Computed values

formula & space group & case & method & remark & result & measured \\
\hline
tetragonal Sr5O4 & I4/mmm, No. 139 & - & r2SCAN meta-GGA & - & atomic volume 23 Å³/atom & - \\
NiGeWO6 & Pnc2 & - & r²SCAN+U & - & atomic volume 10 Å³/atom & - \\
tetragonal Fe5Si3 & P4/mmm, No. 123 & - & r2SCAN meta-GGA & - & shear modulus G 87 GPa; Young's modulus E 224 GPa & Fe5Si3 (P63/mcm): Young's modulus 225 GPa (polycrystal, 273 K, flexural resonance) \\
monoclinic Mn2CrSbS6 & C2/c, No. 15 & - & r²SCAN+U+rVV10 & - & atomic volume 21 Å³/atom & - \\
NiTa2O6 & P42/mnm & along: 0 0 1 & r²SCAN+U & - & theoretical tensile strength along c 42.6 GPa; critical strain at the ideal tensile strength 26 % & - \\
rhombohedral NiPd4 & R-3m, No. 166 & - & r2SCAN meta-GGA & - & total magnetic moment per atom 0.5 Bohr magnetons per atom & - \\
orthorhombic Ba2WPN5 & Pnma, No. 62 & - & r2SCAN meta-GGA & - & formation enthalpy -1.0 eV atom⁻¹ & - \\
trigonal Ta2Mn3Ge & P-3m1, No. 164 & - & r2SCAN meta-GGA & - & atomic volume 13 Å³/atom & - \\
triclinic TeSO & P1, No. 1 & - & r²SCAN+rVV10 & - & E_hull (compound itself excluded from the hull) 63 meV/atom & - \\
tetragonal TiMn2Rh & P4/mmm, No. 123 & - & r2SCAN meta-GGA & the magnetic order is undecided & maximum on-site magnetic moment 3.93 μ_B; saturation magnetisation μ_0M_s 0.46 T; Fermi-level spin polarization magnitude 35 %; energy gain of the FM state over the most stable alternative spin configuration -163 meV per magnetic atom & - \\
trigonal InMoO & P-3, No. 147 & - & r2SCAN meta-GGA & - & formation enthalpy -1.0 eV atom⁻¹ & - \\
orthorhombic MgHf2O5 & Cmcm, No. 63 & - & r2SCAN meta-GGA & - & shear modulus G 69 GPa; Young's modulus E 181 GPa & - \\
tetragonal lanthanum monofluoride & P4_2/mmc, No. 131 & - & r2SCAN meta-GGA & - & total magnetic moment per atom 0.1 Bohr magnetons per atom & - \\
cubic Ti2VGa & Fm-3m, No. 225 & - & r2SCAN meta-GGA & - & atomic volume 16 Å³/atom & - \\
orthorhombic La2Co4Cu5Ag & Cmmm, No. 65 & - & r2SCAN meta-GGA & the magnetic order is undecided & total magnetic moment per atom 0.5 Bohr magnetons per atom & - \\
triclinic K14(TeSe2)(PO4)4 & P1, No. 1 & (1-10) slab & r2SCAN meta-GGA & perhaps lowered by a distortion & surface energy per unit area 0.4 J m-2 & - \\
K4BN2Cl & Pm & - & r2SCAN meta-GGA & - & calculated bandgap energy 1.9 eV & - \\
Na7BiSn2O10 & C2 & start: HSE06 & derived from G0W0 from HSE06 & - & Eg(G0W0) − Eg(HSE06) 1.34 eV & - \\
orthorhombic Ti2TaN2 & Cmce, No. 64 & - & PET-MAD, harmonic, on a structure that the potential relaxed and DFT didn't & - & lowest zone-center optical phonon frequency (MLIP, imaginary shown as negative) 28 cm-1; highest Γ-point phonon frequency without LO-TO splitting (machine-learning potential) 615 cm-1; minimum phonon frequency over cell-doubling q-points with a machine-learned interatomic potential (negative values denote imaginary frequencies) 17 cm-1; largest imaginary phonon frequency from a machine-learning potential (given as negative, 0 if none) 0 cm-1; phonon ω_max (MLIP) 621 cm-1; mean phonon frequency ⟨ω⟩ (MLIP) 349 cm-1 & - \\
monoclinic Ba2MoSnAs4 & P2_1/m, No. 11 & - & r2SCAN meta-GGA & - & density 5.33 g/cm3; E_hull (compound itself excluded from the hull) 156 meV/atom; cohesive energy of the solid 3.73 eV atom⁻¹ & - \\
Nb10V14GaSn7H2 & Pmmm & - & r2SCAN meta-GGA & - & maximum on-site magnetic moment 1.71 μ_B & - \\
monoclinic Bi4Fe2O9 & C2, No. 5 & - & r²SCAN+rVV10 & - & μ₀M (noncollinearity allowed) 0.00 T; energy gain of the most stable spin configuration, collinear or otherwise, over ferromagnetic alignment 316 meV per magnetic atom & - \\
orthorhombic Mn2Ni3Si3 & Pnma, No. 62 & - & r2SCAN meta-GGA & - & density 6.30 g/cm3; E_hull (compound itself excluded from the hull) 114 meV/atom; cohesive energy of the solid 4.70 eV atom⁻¹; Fermi-level density of states 0.50 per eV per atom & - \\
Be23Si5N22 & Pm & - & r2SCAN meta-GGA & - & formation enthalpy -1.3 eV atom⁻¹ & - \\
tetragonal Sn2SiO6 & P4_222, No. 93 & - & r²SCAN+rVV10 & - & density 5.50 g/cm3; E_hull (compound itself excluded from the hull) 233 meV/atom; cohesive energy of the solid 5.29 eV atom⁻¹ & - \\
monoclinic SrLaCoSbO6 & Pc, No. 7 & - & r²SCAN+U & - & density 6.50 g/cm3 & - \\
hexagonal Al2TeSe & P6_3mc, No. 186 & - & r²SCAN+rVV10 & - & atomic volume 28 Å³/atom & - \\
rhombohedral InSiS & R-3m, No. 166 & - & r²SCAN+rVV10 & - & formation enthalpy -0.4 eV atom⁻¹ & - \\
ZrNbSi2 & Pbam & - & r2SCAN meta-GGA & - & total magnetic moment per atom 0.0 Bohr magnetons per atom & - \\
scheelite-type scandium vanadate & - & - & r2SCAN meta-GGA & - & high-frequency dielectric constant ε∞ (r2SCAN) 5.53 & - \\
monoclinic ReCoCu2AuGe & C2/m, No. 12 & - & r2SCAN meta-GGA & - & atomic volume 14 Å³/atom & - \\
monoclinic Ba2CuInS4 & P2_1/m, No. 11 & - & r2SCAN meta-GGA & - & density 4.62 g/cm3; E_hull (compound itself excluded from the hull) 52 meV/atom; cohesive energy of the solid 4.28 eV atom⁻¹ & - \\